DFT results

When melonite (nickel ditelluride) is calculated with PBEsol, the atomic volume is 22 Å³ per atom. In experiments on it, the volume is 22.94 Å³/atom (diffraction).

When LiHg2AlSe4 (lithium mercury aluminum selenide) (I-4, #82) is calculated with r2SCAN, the atomic volume is 26 Å³ per atom.